DFT results

Rh2In3 (space group #164), at p = 8 GPa
functional: GGA-PBEsol
average volume per atom: 17.9 A^3/atom

D022 TaNi3 (space group I4/mmm), +2.4% biaxial strain in the (100) plane
functional: GGA-PBEsol
average volume per atom: 12.1 A^3/atom
experiment: unstrained TaNi3 (I4/mmm): volume = 12.26 Å³/atom (diffraction)